Calculated properties

DFT-PBE run on orthorhombic CoB3P5 (space group Pmma), non-spin-polarized finished: formation energy per atom = -0.40 eV atom⁻¹
DFT-r2SCAN run on tetragonal NaMn2P2 (space group I4/mmm) finished: formation energy per atom = -0.62 eV atom⁻¹
DFT-PBE run on cubic LiCo2P (space group Fm-3m) finished: formation energy per atom = -0.47 eV atom⁻¹
r²SCAN+U+rVV10 run on trigonal Rb2NbVCl6 (space group P-3m1) finished: formation energy per atom = -1.79 eV atom⁻¹
DFT-PBE run on tetragonal Zr2Zn (space group I4/mmm) finished: formation energy per atom = -0.18 eV atom⁻¹
DFT-r2SCAN run on hexagonal GdOF (space group P-62m) finished: formation energy per atom = -3.95 eV atom⁻¹ [experiment: GdOF (R-3m): formation enthalpy -1201 kJ/mol (powder, 298 K, oxide melt drop solution calorimetry)]
DFT-r2SCAN run on tetragonal BaFeNiAs2 (space group I-4m2), non-spin-polarized finished: formation energy per atom = -0.57 eV atom⁻¹
optB86b-vdW run on PbBi4Te7 (space group P-3m1) finished: formation energy per atom = -0.25 eV atom⁻¹ [experiment: formation enthalpy -253 kJ/mol (298 K)]
DFT-r2SCAN run on monoclinic TlCu2VS4 (space group P2) finished: formation energy per atom = -0.72 eV atom⁻¹
DFT-r2SCAN run on rhombohedral AgF3 (space group R-3c) finished: formation energy per atom = -1.15 eV atom⁻¹
DFT-HSE06 run on antiferrodistortive EuTiO3 finished: formation energy per atom = -3.25 eV atom⁻¹
DFT-r2SCAN run on hexagonal Tb3HO4 (space group P-6m2) finished: formation energy per atom = -3.26 eV atom⁻¹
r²SCAN+rVV10 run on MnO3Cl (space group Cmc21) finished: formation energy per atom = -0.97 eV atom⁻¹
DFT-r2SCAN run on orthorhombic Re2P (space group Pnma), non-spin-polarized finished: formation energy per atom = -0.31 eV atom⁻¹
DFT-r2SCAN run on monoclinic Rb4K2Fe2O5 (space group C2/m) finished: formation energy per atom = -1.44 eV atom⁻¹
DFT-r2SCAN run on SmPdTl (space group P-62m) finished: formation energy per atom = -0.73 eV atom⁻¹
DFT-r2SCAN run on monoclinic LiSi2BO6 (space group C2) finished: formation energy per atom = -2.82 eV atom⁻¹
r²SCAN+rVV10 run on orthorhombic Ba2HOCl (space group Cmme) finished: formation energy per atom = -2.24 eV atom⁻¹
DFT-r2SCAN run on LiBePO4 (space group I212121) finished: formation energy per atom = -2.61 eV atom⁻¹
DFT-r2SCAN run on trigonal NaMnTe2 (space group P-3m1) finished: formation energy per atom = -0.72 eV atom⁻¹
DFT-r2SCAN run on ThMnNi4 (space group Cccm) finished: formation energy per atom = -0.36 eV atom⁻¹
DFT-r2SCAN run on monoclinic CsTaTe2 (space group P21/m) finished: formation energy per atom = -0.62 eV atom⁻¹
DFT-r2SCAN run on orthorhombic CaIr4CdB4 (space group F222) finished: formation energy per atom = -0.53 eV atom⁻¹
DFT-HSE06 run on monoclinic NaAgP2S6 (space group C2) finished: formation energy per atom = -0.44 eV atom⁻¹
DFT-r2SCAN run on orthorhombic CaMgAl (space group Imma), non-spin-polarized finished: formation energy per atom = -0.21 eV atom⁻¹
DFT-r2SCAN run on cubic Lu3BBi (space group Pm-3m) finished: formation energy per atom = -0.55 eV atom⁻¹
DFT-r2SCAN run on rhombohedral LaCo3H (space group R3m) finished: formation energy per atom = -0.13 eV atom⁻¹
HSEsol run on CdZn3Te4 (space group Pm) finished: formation energy per atom = -0.56 eV atom⁻¹
DFT-r2SCAN run on tetragonal YbAl2O4Cl (space group P4/mmm) finished: formation energy per atom = -2.69 eV atom⁻¹
DFT-HSE06 run on trigonal BaTlGeH (space group P3m1) finished: formation energy per atom = -0.35 eV atom⁻¹
r²SCAN+U run on orthorhombic BaMn2O8 (space group Fddd), non-spin-polarized finished: formation energy per atom = -1.43 eV atom⁻¹
DFT-r2SCAN run on triclinic BaPt2O4 (space group P-1) finished: formation energy per atom = -1.42 eV atom⁻¹